First-principles data

Task: estimate the DFT-PBE result for an Y_Sc center (site 2 of 2) in Sc3Al2N5 (space group C2/m) (substituted fraction x = 1/9).
Answer: computed largest eigenvalue gap in the neighborhood of the Fermi level 0.557 eV and computed gap between the highest occupied and lowest unoccupied levels 0.557 eV

Q: What does HSE06@PBE give for a Ge_Si (q = 0) center (site 3 of 4) in GeSi2N4 (space group Pm) (supercell of 28 atoms)?
A: The computed largest eigenvalue gap in the neighborhood of the Fermi level is 5.165 eV and the computed gap between the highest occupied and lowest unoccupied levels is 5.165 eV.

Q: What does HSE06@PBE give for Rb2O6IBr (space group R3m)?
A: The computed largest eigenvalue gap in the neighborhood of the Fermi level is 4.639 eV and the computed gap between the highest occupied and lowest unoccupied levels is 4.639 eV.

Task: estimate the HSEsol result for CsCaH3 (space group R-3m) (with -1% equibiaxial strain parallel to (111) in the ordered crystal's frame).
Answer: computed largest eigenvalue gap in the neighborhood of the Fermi level 3.968 eV and computed gap between the highest occupied and lowest unoccupied levels 3.968 eV

Task: estimate the hybrid DFT (HSE06) result for a C_N center (next to 3 Ga and 3 Sc) in YScGaN3 (space group P3m1) (substituted fraction x = 1/12) (remark: doubtful).
Answer: computed largest eigenvalue gap in the neighborhood of the Fermi level 0.534 eV and total spin magnetic moment of the cell 0.999 μ_B

Task: estimate the DFT (r2SCAN) result for a V_S (q = 0) center in Mg2Cd2STe3 (space group Pmm2) (supercell of 32 atoms).
Answer: computed largest eigenvalue gap in the neighborhood of the Fermi level 1.673 eV and computed gap between the highest occupied and lowest unoccupied levels 1.673 eV

Task: estimate the DFT-PBE result for Sc3In2AlN6 (space group C2/m).
Answer: computed largest eigenvalue gap in the neighborhood of the Fermi level 1.667 eV and computed gap between the highest occupied and lowest unoccupied levels 1.667 eV

Q: What does DFT-PBEsol give for a Li_Mg center in MgO (space group Fm-3m) (substituted fraction x = 1/16)?
A: The computed largest eigenvalue gap in the neighborhood of the Fermi level is 4.840 eV and the computed gap between the highest occupied and lowest unoccupied levels is 0.000 eV.
As measured, undoped MgO (Fm-3m) has a band gap of 7.8 eV (direct).

Q: What does PW91 give for a Li_Mg center (site 3 of 3) in Mg3ZnO4 (space group Pmm2) (+0.75% biaxial strain in the (010) plane ({0001} of the parent hexagonal lattice), 16.7% Li doping)?
A: The computed largest eigenvalue gap in the neighborhood of the Fermi level is 2.559 eV and the computed gap between the highest occupied and lowest unoccupied levels is 0.000 eV.

Task: estimate the DFT-PBE result for an Ag_Zn center in MgZnO2 (space group P3m1) (biaxial ε∥ = +0.8% on (0001), doping level 1/9).
Answer: computed largest eigenvalue gap in the neighborhood of the Fermi level 1.266 eV and computed gap between the highest occupied and lowest unoccupied levels 0.000 eV
Measurements on MgZnO2 (alloy, P63mc) find a band gap of 4.5 eV (film).

Task: estimate the DFT-PBE result for As substituting for Te in a sheet of Al2TeSe (1 in 9).
Answer: computed largest eigenvalue gap in the neighborhood of the Fermi level 1.179 eV and computed gap between the highest occupied and lowest unoccupied levels 0.213 eV

Task: estimate the DFT (r2SCAN) result for InAlAs2 (space group R3m).
Answer: computed largest eigenvalue gap in the neighborhood of the Fermi level 0.945 eV and computed gap between the highest occupied and lowest unoccupied levels 0.945 eV

Q: What does PBE+D3(BJ) give for a Te_Br center (next to 2 Cd) in CdMgBr2I2 (space group Pmm2) (doped with 25% tellurium)?
A: The computed largest eigenvalue gap in the neighborhood of the Fermi level is 1.730 eV and the computed gap between the highest occupied and lowest unoccupied levels is 0.300 eV.

Task: estimate the HSE06@PBE result for HfSi5N8 (space group I-4).
Answer: computed largest eigenvalue gap in the neighborhood of the Fermi level 4.795 eV and computed gap between the highest occupied and lowest unoccupied levels 4.795 eV

Q: What does r2SCANh give for Ag2ClBr (space group P3m1)?
A: The computed largest eigenvalue gap in the neighborhood of the Fermi level is 2.256 eV and the computed gap between the highest occupied and lowest unoccupied levels is 2.256 eV.

Q: What does hybrid DFT (HSE06) give for Hf2TiS6 (space group P-3m1)?
A: The computed largest eigenvalue gap in the neighborhood of the Fermi level is 1.193 eV and the computed gap between the highest occupied and lowest unoccupied levels is 1.193 eV.